Calculated properties

ZnSnO2 in P4mm, at 2 GPa | r2SCAN+D3(BJ) | volume: 16 Å³ per atom
La2CdGa in Amm2, #38 | PET-OMAD-S (machine-learned potential) (remark: doubtful: it relaxed to a cell whose proportions differ from the given one's by over 8%) | volume: 27 Å³ per atom
MgZnO2 in Pmn21, +0.5% biaxial strain in the (001) plane | PBE+D3(BJ) | volume: 13 Å³ per atom
CoSO4 in Cmcm, #63, spin-unpolarized | r2SCAN meta-GGA | volume: 10 Å³ per atom [experiment: CoSO4 (Pnma): volume = 11.45 Å³/atom (diffraction)]